formula  space group  case  theory  remark  result  experiment
NiAs-type nickel(II) telluride (11-20)  -  film 7.9 angstroms in thickness  GGA-PBEsol  -  avg. NN distance r_NN 2.508 Å; film thickness (nucleus to nucleus) 6.058 Å; minimum distance between any two atoms 2.469 Å  -
Fe3Co3NiPd2  P31m  -  GGA-PBE  doubtful: it includes the strain energy of another functional's geometry  formation energy referenced to the P3m1 phases of FeCoPd and FeCoNi 10.60 meV/atom  -
ordered W0.5Mo0.5Te2  -  2D sheet  GGA-PBE  -  density of states within about 0.4 eV of the Fermi energy 0.248 states/eV per atom  -
ThCr2Si2-type BaPd2As2  I4/mmm  (100) surface, 4.5 Å film  GGA-PBE  doubtful  density of states within about 0.2 eV of the Fermi energy 0.524 states/eV per atom  -
chalcopyrite copper gallium diselenide (1 1 0)  I-42d  film 8.0 angstroms in thickness  HSE06+D3(BJ)  -  calculated band gap 1.99 eV  bulk CuGaSe2 (chalcopyrite, I-42d): band gap = 1.7 eV (direct)
CdZn2S3  P3m1  As substituting for S (next to 1 Cd and 3 Zn), 8.33% As  HSE  -  calculated widest gap in the density of states around E_F 2.028 eV; calculated energy of the lowest unoccupied state relative to the highest occupied state 0.000 eV  -
wurtzite indium antimonide (11-20)  -  film 4.6 angstroms in thickness  GGA-PBEsol  -  calculated band gap 1.32 eV  bulk InSb (ZnS type, F-43m): band gap = 0.17 eV (298 K)
alpha-lithium gallate (11-20)  -  film 4.4 angstroms in thickness  WC  -  conduction band minimum below the vacuum level 3.43 eV  -
VGeO4 (1 0 0)  Cmmm  film 6.3 angstroms in thickness  GGA-PBEsol  -  avg. NN distance r_NN 1.809 Å; film thickness (nucleus to nucleus) 6.014 Å; minimum distance between any two atoms 1.736 Å  -
PtSeTe  P3m1  Br_Se defect, 1/9 substitution  GGA-PBEsol  -  density of states within about 0.4 eV of the Fermi energy 0.352 states/eV per atom  -
In5GaSe6  -  sheet  PBE0@PBE  -  calculated band gap 3.10 eV  -
wurtzite aluminum phosphide (10-10)  -  film 16.8 angstroms in thickness  MS2  -  ionization potential (IP) 5.96 eV  -
TiWTe8 (1 1 0)  P422  film 9.1 angstroms in thickness  WC  -  work function 3.95 eV  -
tetragonal germanium dioxide (1 0 0)  -  film 4.4 angstroms in thickness  rigid-ion Morse (force field)  -  γ_surf 2.05 J/m²  -
ZrSn3Te8  R-3m  As_Te defect (next to 3 Sn), 12.5% As-doped  WC  -  density of states within about 0.4 eV of the Fermi energy 0.607 states/eV per atom  -
ordered EuSe0.25S0.75  Pm-3m  -  PW91  -  largest local magnetic moment (spin contribution) 6.737 Bohr magnetons  -
TaP (tantalum phosphide)  P-6m2  Mo_Ta defect, -1.2% biaxial strain in the (0001) plane, 1/18 doping  WC  -  density of states within about 0.4 eV of the Fermi energy 0.180 states/eV per atom  -
ordered W0.5Mo0.5 (1 0 0)  C2/m  film 8.9 angstroms in thickness  vdW-DF-cx  -  calculated band gap 0.00 eV  -
CaGa (1 0 0)  Cmcm  film 3.9 angstroms in thickness  PW91  -  density of states within about 0.2 eV of the Fermi energy 0.454 states/eV per atom  -
ordered Al0.25In0.5Ga0.25Te  I222  -  GGA-PBEsol  -  mean atomic volume 28.1 Å^3/atom  -
stishovite (SiO2)  P42/mnm  neutral O interstitial, under -3.6% of biaxial strain in the (001) plane, 24-atom cell  GGA-PBE  -  calculated widest gap in the density of states around E_F 5.288 eV; calculated energy of the lowest unoccupied state relative to the highest occupied state 5.288 eV  undoped SiO2 (P42/mnm): optical gap = 8.75 eV (single crystal, 290 K, optical absorption threshold)
PbCl2  Fm-3m  (110) surface, 9.8 Å film  RPBE  -  conduction band minimum below the vacuum level 2.97 eV  -
rock-salt lead telluride  Fm-3m  Sb_Pb defect, 25% Sb-doped  LDA  doubtful  total spin magnetic moment of the cell 0.001 Bohr magnetons; largest local magnetic moment (spin contribution) 0.000 Bohr magnetons  -
GaYAlN3  C2/m  -  optB88-vdW  -  mean atomic volume 11.2 Å^3/atom  -
Hf3Co2Ge3  Cmcm  (001) surface, 13.2 Å film  GGA-PBEsol  -  work function 4.53 eV  -
γ-yttrium disilicate (0 1 0)  -  film 10.8 angstroms in thickness  rev-vdW-DF2  doubtful: it includes the strain energy of another functional's geometry  γ_surf 1.23 J/m²  -
ordered Mg0.25Cd0.25Zn0.5O  P3m1  N_O defect (next to 4 Zn), 1/16 substitution  GGA-PBE  -  a-axis length 3.353 Å; c 11.02 Å; average distance from the dopant site to its 4 nearest neighbors 1.988 Å; ΔV/V (per-atom volumes) -0.110 %  -
ordered Sr0.5Ca0.5H2  Pmc2_1  -  BLYP+D3(BJ)  -  formation energy -0.87 eV/atom  -
ordered Ge0.5Sn0.5C  R3m  -  GGA-PBE  -  density of states within about 0.2 eV of the Fermi energy 0.062 states/eV per atom  -
MnZn (1 1 0)  Pm-3m  film 10.4 angstroms in thickness  GGA-PBEsol  doubtful  spin polarization ratio near the Fermi energy -58.45 %  -
W6Cr7 (10-11)  R-3m  film 8.2 angstroms in thickness  r²SCAN  doubtful  work function 4.47 eV  -
orthorhombic barium chloride (0 0 1)  -  film 18.7 angstroms in thickness  GGA-PBEsol  -  conduction band minimum below the vacuum level 1.54 eV  -